Measurements on KNbO3 (Pm-3m) find a density of 4.634 g/cm³ (cubic perovskite, calculated from crystal structure) and a = 4.02 Å (perovskite, cubic perovskite cell). We ran PBEsol on KNbO3 (Pm-3m) and found that its ρ is 4.719 g/cc, its mean NN distance is 2.158 Å, its unit-cell edge length a is 3.986 Å and its K-site bond length averaged over the 3 nearest neighbours is 2.819 Å.

In experiments on unstrained MnCoNiAl (alloy, Pm-3m), the saturation moment per atom is 1.175 μB (5 K, magnetisation isotherm to 50 kOe). We ran RPBE on MnCoNiAl (No. 99) (+1.5% shear strain between [110] and [001]) and found that its net magnetization is 1.15 μ_B/atom.

We ran PBEsol on Ti6SeS5 (P-6m2) (-1.5% biaxial strain in the (0001) plane) and found that its out-of-plane strain ε⊥ for the (0001) orientation is 0.987 %.

When a sheet of Bi2Br3I3 (+2.4% uniaxial strain in its plane, at right angles to a shortest lattice vector) is calculated with PBE, the theoretical smallest valence-to-conduction band gap at the same k-point is 2.756 eV.